Calculations on Al2In2Sb3N (space group Cmm2) with DFT (PBEsol) yield a volume per atom of 25.4 Å3/atom.
With r2SCAN meta-GGA, we obtain for monoclinic NaNiO2 a volume per atom of 9.7 Å3/atom. Measurements on it find a volume of 9.98 Å³/atom (diffraction).
Calculations on PtCu3 (space group Pmmm, no. 47) with DFT (PBE) yield a volume per atom of 12.9 Å3/atom.
Calculations on alpha-SnS (space group Pnma) with rev-vdW-DF2 yield a volume per atom of 24.6 Å3/atom. As measured, it has a volume of 24.54 Å³/atom (diffraction).